Benchmark for RbAuSe (Cmcm)

Volume. Calculations give 31.85 Å³/atom with PET-OMAD-S (machine-learned potential), 32.86 Å³/atom with MS2, 36.06 Å³/atom with BEEF-vdW, 29.22 Å³/atom with DFT-LDA, 31.46 Å³/atom with r²SCAN+D3(BJ), 35.54 Å³/atom with DFT (PBE), 32.17 Å³/atom with HSEsol, 32.68 Å³/atom with optB88-vdW, 32.92 Å³/atom with r²SCANh, 31.92 Å³/atom with DFT (PBEsol), 34.25 Å³/atom with LAK, 34.54 Å³/atom with HSE06 hybrid DFT, 32.96 Å³/atom with r2SCAN meta-GGA and 28.62 Å³/atom with PET-OMAD-S+D3(BJ) (machine-learned potential). Measurements give 31.76 Å³/atom (diffraction).